DFT results

| formula | symmetry | system | functional | remark | result | measured |
|---|---|---|---|---|---|---|
| Hf₅Sn₃ | P6₃/mcm | - | DFT (PBEsol) | - | V/N 21.3 Å3/atom | volume = 22.19 Å³/atom (diffraction) |
| Pb₃(B₃O₇)(NO₃) | Pnma | - | r²SCANh | - | lattice constant a 10.367 Å; b lattice parameter 7.958 Å; unit cell dimension c 11.164 Å | a = 10.348, b = 7.891, c = 11.212 Å (293 K, diffraction, on the paper's own axes) |
| orthorhombic GeSe | - | - | MS2 | - | lattice constant a 10.747 Å; b lattice parameter 3.815 Å; unit cell dimension c 4.422 Å | a = 10.84 Å (orthorhombic layered alpha phase, powder, Pnma setting, X-ray diffraction reference card, on the paper's own axes) |
| chalcopyrite CuGaS₂ | - | - | DFT-LDA | - | lattice constant a 5.224 Å; unit cell dimension c 10.385 Å | a = 5.36, c = 10.49 Å (chalcopyrite, 298 K) |
| GdScS₃ | Pnma | - | rev-vdW-DF2 | - | V/N 21.2 Å3/atom | volume = 21.24 Å³/atom (diffraction) |
| TbN | Fm-3m | - | r²SCANh | 4f levels left out | computed Eg^dir 1.17 eV | - |
| Pd2HfIn | Fm-3m | - | optB86b-vdW | - | lattice constant a 6.540 Å | a = 6.534 Å (polycrystal, powder X-ray diffraction) |
| monoclinic GaTe | C2/m | - | DFT (PBE) | - | V/N 34.5 Å3/atom | volume = 29.94 Å³/atom (diffraction) |
| ZnSeO₃ | Pbca | - | revPBE+D3 | - | computed Eg^dir 4.13 eV | - |
| cubic AlP | - | - | vdW-DF2 | - | effective isotropic shear modulus μ 50.0 GPa; isotropic Young's modulus 123 GPa; isotropic Poisson ratio ν 0.228; second-order elastic constant C11 122 GPa; second-order elastic constant C12 51.9 GPa; second-order elastic constant C13 51.9 GPa | - |
| alpha-InCl | P213 | - | vdW-DF3-opt2 | - | heat of formation -0.98 eV/atom | formation enthalpy = -186.3 kJ/mol, or -0.9654 eV/atom (298 K) |
| Cs₂AgInCl₆ double perovskite | - | - | revTPSS | - | computed Eg 1.18 eV | - |
| B1 ZrN | - | - | MS2 | - | V/N 12.0 Å3/atom | volume = 11.99 Å³/atom (diffraction) |
| hexagonal NiS | - | - | vdW-DF3-opt2 | - | computed Eg 0.00 eV | band gap = 0.15 eV (hexagonal NiAs-type, low-temperature phase, single crystal, optical reflectivity) |
| CeOs4P12 | Im-3 | - | B3LYP | - | second-order elastic constant C33 336 GPa; second-order elastic constant C44 123 GPa; second-order elastic constant C66 123 GPa | - |
| Bi₂O₂Se | I4/mmm | - | rev-vdW-DF2 | - | V/N 18.8 Å3/atom | volume = 18.49 Å³/atom (diffraction) |
| IrSn₂ | Fm3̄m | - | HSE06, corrected for spin-orbit coupling | - | heat of formation -0.36 eV/atom | - |
| defect chalcopyrite HgGa₂Se₄ | I4̄ | on the r2SCAN+rVV10 structure | r²SCANh | - | computed Eg 1.95 eV | band gap = 1.95 eV (300 K, unpolarized, optical absorption) |
| Na₃MoO₄Cl | P4/nmm | on the r2SCAN structure | B3LYP | - | computed Eg^dir 6.21 eV | - |
| ScOs2 | P63/mmc | - | optB88-vdW | - | magnetic moment per atom 0.00 Bohr magnetons per atom | - |
| rutile OsO₂ | - | - | DFT (PBE) | - | heat of formation -0.89 eV/atom | formation enthalpy = -70.4 kcal/mol (298 K) |
| L12 ScPt₃ | Pm3̄m | - | HSEsol | - | magnetic moment per atom 0.07 Bohr magnetons per atom | - |
| Zn₂Mo₃O₈ | P6₃mc | - | rVV10 | - | V/N 11.4 Å3/atom | volume = 11.00 Å³/atom (18 K, diffraction) |
| KI | Fm-3m | - | r²SCAN+D3 | - | effective isotropic shear modulus μ 7.11 GPa; isotropic Young's modulus 18.2 GPa; isotropic Poisson ratio ν 0.278; second-order elastic constant C11 34.9 GPa; second-order elastic constant C12 3.0 GPa; second-order elastic constant C13 3.0 GPa | shear modulus = 5.96 GPa, Young's modulus = 15.34 GPa (NaCl structure, polycrystal, 298 K, Voigt-Reuss-Hill average of single-crystal constants, from single-crystal elastic constants), Poisson's ratio = 0.3, C11 = 26.16 GPa (fcc, single crystal, 300 K, isothermal, converted from adiabatic, ultrasonic), C12 = 4.3 GPa (rocksalt) |
| Ba₃Ta₂Se₉ | P2₁/c | - | DFT (r2SCAN) | - | heat of formation -1.51 eV/atom | - |
| spinel CuV₂S₄ | - | - | optB86b-vdW | - | heat of formation -0.85 eV/atom | - |
| bixbyite Lu₂O₃ | - | - | HSEsol | - | V/N 13.7 Å3/atom | volume = 14.04 Å³/atom (diffraction) |
| cubic perovskite SrGeO₃ | - | - | r²SCAN+D4 | - | second-order elastic constant C33 339 GPa; second-order elastic constant C44 166 GPa; second-order elastic constant C66 166 GPa | - |
| B1 MgS | - | - | r²SCAN0 | - | computed Eg 4.98 eV | - |
| cuprostibite (Cu₂Sb) | - | - | LAK | - | lattice constant a 4.081 Å; unit cell dimension c 6.207 Å | a = 4, c = 6.092 Å (tetragonal) |
| perovskite KZnF₃ | - | - | hybrid DFT (HSE06) | of the electrons alone, at long wavelengths | n 1.48; optical birefringence 0.000 | refractive index = 1.53 (at 589 nm) |
| NdVO₄ | I4₁/amd | - | RPBE | without LO-TO splitting | maximum zone-center phonon frequency (no LO-TO splitting) 843 cm^-1 | highest zone-centre phonon = 871 cm⁻¹ (Raman) |